Computed values

Crystal, Space group, System, Method, Remark, Result, observed
CdZn3O4, R-3m, -, HLE16, -, mean electronic relative permittivity 4.292; long-wavelength refractive index (mean over directions) 2.072, -
NaBiTi2O6, Imm2, -, DFT-PBEsol, -, mean electronic relative permittivity 7.299; long-wavelength refractive index (mean over directions) 2.702, "NaBiTi2O6 (alloy, R3c): refractive index = 2.321 (film, transmission fringes)"
Cu2ZnTiS4, I-42m, -, N12, doubtful, mean electronic relative permittivity 9.910; long-wavelength refractive index (mean over directions) 3.148, -
ScSbF6, C2/m, -, DFT (r2SCAN), -, mean electronic relative permittivity 2.513; long-wavelength refractive index (mean over directions) 1.585, -
B2PAs, I-42d, under uniaxial strain of -1.5% in the [110] direction, DFT-PBEsol, doubtful, mean electronic relative permittivity 9.695; long-wavelength refractive index (mean over directions) 3.114, -
CaWO4, I41/a, -, DFT-PBEsol, -, mean electronic relative permittivity 3.929; long-wavelength refractive index (mean over directions) 1.982; birefringence (extraordinary less ordinary index) 0.021, "electronic permittivity = 3.75 (scheelite, along c), refractive index = 1.92 (tetragonal, anisotropic), size of the birefringence = 0.016 (scheelite, single crystal, at 589 nm)"
Zn3Zr2TiN6, P31m, -, DFT (r2SCAN), -, mean electronic relative permittivity 8.605; long-wavelength refractive index (mean over directions) 2.933; birefringence (extraordinary less ordinary index) -0.353, -
BaSnN2, I-42d, -, PBEsol+D3(BJ)-ATM, -, mean electronic relative permittivity 7.025; long-wavelength refractive index (mean over directions) 2.650, -
SrTaNO2, I4cm, -, DFT-PBEsol, doubtful, mean electronic relative permittivity 6.378; mean lattice thermal conductivity at 300 K 7.766 W/(m K); lattice thermal conductivity across the c axis at 300 K 8.025 W/(m K); lattice thermal conductivity along the c axis at 300 K 7.247 W/(m K); mean lattice thermal conductivity at 300 K with a single isotope of each element 7.779 W/(m K); long-wavelength refractive index (mean over directions) 2.526, -
ordered InTe0.5S0.5, Pmn2_1, -, DFT-PBEsol, doubtful, mean electronic relative permittivity 14.88; long-wavelength refractive index (mean over directions) 3.858, -
NaAlAsH, P6_3mc, -, HLE16, -, mean electronic relative permittivity 5.202; long-wavelength refractive index (mean over directions) 2.281; birefringence (extraordinary less ordinary index) -0.523, -
ordered Cs0.5Rb0.5HTe, Pm, -, EV93, -, mean electronic relative permittivity 3.069; long-wavelength refractive index (mean over directions) 1.752, -